Simulation summary

SevenNet-l3i5+D3(BJ) (machine-learned potential) gives half-Heusler ScPdSb [F-43m] (+0.75% biaxial strain in the (110) plane) a strain energy per atom of 1.025 meV/atom and a mean in-plane stress σ∥ (positive = tensile) of 1.034 GPa.
SevenNet-0+D3(BJ) (machine-learned potential) gives GaAlSe₃ [Cm] a volume of 22.2 Å^3/atom.
LDA gives CrZrCN [R3m] (-1% biaxial strain in the (0001) plane) (remark: not the ground state) a theoretical band-gap energy of 0.00 eV.
PET-OMat-S (machine-learned potential) gives Ti₂NbGe₆ [C222] (-3% biaxial strain in the (010) plane, other dimensions held) a strain energy per atom of 32.91 meV/atom and a mean in-plane stress σ∥ (positive = tensile) of -11.60 GPa.
Measurements on GaAl2N3 (alloy, P63mc) find a band gap of 4.87 eV (film, optical transmittance and reflectance). PBEsol gives GaAl₂N₃ [P3m1] a theoretical band-gap energy of 2.99 eV.
Measurements on SrO (Fm-3m) find a volume of 17.18 Å³/atom (diffraction). LAK predicts that rock-salt SrO [Fm-3m] has a volume of 17.6 Å^3/atom.
r2SCAN gives CdZrO3 [Pm-3m] (on the lattice of CaZrO3) (remark: without LO-TO splitting) a highest phonon wavenumber at q = 0 (without LO–TO splitting) of 611 cm^-1.
PET-OMAD-S (machine-learned potential) predicts that Y₃TlZnP₄ [P4̄3m] (-1.6% biaxial strain in the (001) plane) has a strain energy per atom of 2.878 meV/atom and a mean in-plane stress σ∥ (positive = tensile) of -0.996 GPa.
MACE-MPA-0 (machine-learned potential) gives ordered Hf₀.₄Zr₀.₆Se₂ [I4/mmm] an enthalpy of formation of -1.02 eV atom⁻¹.
PBEsol+D3(BJ) gives ordered CdS₀.₅Te₀.₅ [P6₃mc] a softest optical mode frequency at q = 0 (negative if unstable) of 19.50 cm^-1.
LDA predicts that KYHf₂O₆ [Amm2] (remark: doubtful: it includes the strain energy of another functional's geometry) has an enthalpy of formation of -3.54 eV atom⁻¹.
PBEsol gives Zr₂Cd [I4/mmm] a basal-plane resistivity scaling figure of merit (ρ0λ) of 12.16 10⁻¹⁶ Ω m² and a ρ × λ parallel to the c axis of 15.42 10⁻¹⁶ Ω m².
LDA gives Ti2CoSi [F-43m] (+2% biaxial strain in the (001) plane) a largest on-site spin moment of 1.220 Bohr magnetons, a strain energy per atom of 7.929 meV/atom and a mean in-plane stress σ∥ (positive = tensile) of 4.884 GPa.
PET-OMat-S (machine-learned potential) predicts that Cd₂AsI [R3̄m] (+1% biaxial strain in the (10-10) plane) has a volume of 28.3 Å^3/atom.
Experiment gives Sb (Fm-3m) a volume of 24.49 Å³/atom (diffraction). PBE predicts that face-centered cubic antimony has a volume of 28.6 Å^3/atom.
Measurements on CuMnSb (F-43m) find an ordered moment of 3.4 μB (for Mn, 10 K, time-of-flight neutron powder diffraction refinement). PBE gives CuMnSb [I4̄m2] a density of states within about 0.4 eV of the Fermi energy of 0.315 states/eV per atom and a largest on-site spin moment of 4.316 Bohr magnetons.